First-principles data

Formula	Space group	System	experiment	Theory	Ionization potential [eV]
Si2GeSn	P3m1	(11-20) surface, 6.2 Å film, hydrogen-capped	-	DFT-LDA	5.21
lautite (CuAsS)	Pnma	(100)-oriented surface, d_slab = 22.3 Å	-	r2SCAN meta-GGA	4.30
α-quartz SiO2	P3121	(0001) surface, 9.2 Å film	SiO2 (amorphous): ionisation energy = 9.4 eV	BLYP	8.25
alpha-SnSe	Pnma	2D sheet, 2 monolayers	SnSe (orthorhombic (GeS-type, Pnma)): ionisation energy = 4.92 eV ((100) face, XPS secondary cut-off)	HSE06@PBE	4.63
B2AsSb	P3m1	(11-20) surface, 3.6 Å film	-	PBEsol+D3(BJ)	5.20
SnPtS2Se2	C2/m	2D sheet, 1-layer	-	DFT-LDA	6.11
NaNbCl6	P2_1/c	2D sheet, 2 monolayers	-	DFT (PBE)	7.62
half-Heusler TiPtGe	F-43m	(110) surface, 12.5 Å film	-	rSCAN	4.47
alpha-Ga2O3	R-3c	(0001)-oriented surface, d_slab = 4.5 Å	-	PBE+D3(BJ)	6.17
WMo2S4Te2	-	2D sheet	-	HSE06 hybrid DFT	5.57
TiS2	-	sheet	-	DFT (PBE)	6.76
CdZn3O4	P3m1	(11-20) surface, 8.4 Å film	-	DFT-LDA	6.26